Computed values

PET-MAD-S 1.6 (machine-learned potential) run on TaNbC2 [P4/mmm, No. 123] finished: bulk modulus = 235 GPa
BLYP run on Ca2TiSnO6 [Amm2, No. 38] finished: volume = 14.8 Å³/atom
PW91 run on ZrNbGe2 [Immm, No. 71] (remark: doubtful: it includes the strain energy of another functional's geometry) finished: formation energy = -0.41 eV/atom
r2SCAN run on Co3PdSi8 [C2/m, No. 12] finished: density of states within about 0.4 eV of the Fermi level = 0.257 states/eV per atom
PBEsol run on CsKMnF4 [I4mm, No. 107] finished: formation energy = -2.53 eV/atom
PBE run on TaCoSi [Pnma, No. 62] finished: largest spin moment on one atom = 0.000 μB
LAK run on fcc gold finished: volume = 19.3 Å³/atom; vs experiment: volume = 16.88 Å³/atom (293 K, diffraction)
optB88-vdW run on SnHfO4 [I41/a, No. 88] finished: mean electron effective mass = 0.40 m_e
WC run on face-centered cubic palladium finished: bulk modulus = 211 GPa; vs experiment: bulk modulus = 181 GPa
rev-vdW-DF2 run on L12 Pd3Pt [Pm-3m] finished: Poisson's ratio (Hill average) = 0.386, longitudinal speed of sound in a polycrystal = 4.396 km/s, transverse speed of sound in a polycrystal = 1.892 km/s, elastic Debye temperature = 258.1 K
PBEsol run on Ti2N2Se [Cmc21, No. 36] finished: computed smallest direct gap = 0.927 eV
r2SCAN+D4 run on Al8C3N4 [R-3m, No. 166], at a pressure of 10 GPa finished: computed band gap = 0.00 eV